DFT results

[hybrid DFT (HSE06)] NiO, nanosheet (remark: doubtful: the k-mesh, or the interpolation on it, may be too coarse): largest spin moment on one atom = 0.930 μB
[DFT-PBE] orthorhombic NiY₃C₄ (Immm): largest spin moment on one atom = 0.000 μB
[DFT-PBEsol] LiMnO2 (C2/m), at 10 GPa: largest spin moment on one atom = 3.510 μB [experimental value: LiMnO2 (Pmmn) at ambient pressure: ordered moment 3.69 μB (for Mn, 11 K, neutron powder diffraction)]
[DFT-PBEsol] monoclinic CrMoSi₂ (P2₁), -2.4% (001) biaxial strain, out-of-plane dimension fixed (remark: doubtful): largest spin moment on one atom = 0.000 μB, energy relative to the unstrained cell = 26.26 meV/atom
[DFT-PBEsol] tetragonal GeNi₂O₄ (I-42m): largest spin moment on one atom = 1.544 μB [experimental value: GeNi2O4 (spinel, Fd-3m): ordered moment 2.2 μB (for Ni, neutron diffraction)]
[PBE+U] tetragonal MnKSb (P4/nmm): largest spin moment on one atom = 4.494 μB [experimental value: ordered moment 4.1 μB (powder, for Mn, 11 K, neutron diffraction)]
[DFT (r2SCAN)] tetragonal HgMnRbCsF₆ (P4/nmm): largest spin moment on one atom = 2.617 μB
[r2SCAN+rVV10] rhombohedral Sn₃MoS₈ (R-3m), (11-20)-plane biaxial strain: -3.6%: largest spin moment on one atom = 1.571 μB
[RPBE] cubic CoTi (Pm-3m), at 12 gigapascals (remark: doubtful): largest spin moment on one atom = 0.890 μB
[PBE+U] Cs3FeO3 (P21/c): largest spin moment on one atom = 4.130 μB
[PW91] ilmenite-type NiMnO₃ (R-3), +4.5% uniaxial strain parallel to [1-100] (remark: not the ground state): largest spin moment on one atom = 2.934 μB [experimental value: unstrained NiMnO3 (R-3): ordered moment 2.2 μB (for Mn, neutron diffraction)]
[DFT-PBEsol] VTe2, sheet: largest spin moment on one atom = 0.958 μB
[DFT-PBE] monoclinic H₂PbNi₂As₂O₁₀ (C2/m), using the H₂PbRu₂As₂O₁₀ cell parameters: largest spin moment on one atom = 0.788 μB
[DFT-PBEsol] GaFe3O6 (R3), on the lattice of InFe3O6: largest spin moment on one atom = 3.593 μB
[DFT-PBE] rhombohedral IrFe (R-3m), (0001)-plane biaxial strain: -1.5%: largest spin moment on one atom = 2.535 μB
[DFT-PBEsol] orthorhombic perovskite FeTiO₃, (100)-plane biaxial strain: +1% (remark: not the ground state): largest spin moment on one atom = 3.579 μB, energy relative to the unstrained cell = 1.534 meV/atom, mean in-plane stress, positive in tension = 2.651 GPa [experimental value: unstrained FeTiO3 (ilmenite, R-3): ordered moment 4 μB (for Fe)]
[DFT-PBEsol] orthorhombic SnFeCu₂S₄ (Fmm2), (001)-plane biaxial strain: +3%: largest spin moment on one atom = 3.049 μB
[r2SCAN+rVV10] rhombohedral ordered MnPS₁.₅Se₁.₅ (R3), (0001)-plane biaxial strain: +3%: largest spin moment on one atom = 4.390 μB [experimental value: unstrained MnPS1.5Se1.5 (alloy, layered rhombohedral, MnPSe3 type, R-3): ordered moment 4.37 μB (for Mn, 15 K, neutron magnetic PDF)]
[PBE+U] tetragonal MnK₂RbF₅ (P4/mbm): largest spin moment on one atom = 4.610 μB
[DFT (r2SCAN)] BiCrO3 (R32), -3% uniaxial strain along [0001]: largest spin moment on one atom = 2.446 μB, energy relative to the unstrained cell = 2.926 meV/atom, uniaxial stress, positive in tension = -2.392 GPa [experimental value: unstrained BiCrO3 (C2/c): ordered moment 2.55 μB (for Cr, by neutron diffraction)]
[DFT (r2SCAN)] rhombohedral Ni₃FeSr₆O₁₂ (R32): largest spin moment on one atom = 4.050 μB
[DFT-PBEsol] orthorhombic TaCrO₄ (Pmn2₁), FM: largest spin moment on one atom = 2.282 μB
[PBE+U] tetragonal VAgLaO₄ (P4/nmm): largest spin moment on one atom = 1.000 μB
[DFT-PBEsol] Fe2CoNi2 (I4mm): largest spin moment on one atom = 2.375 μB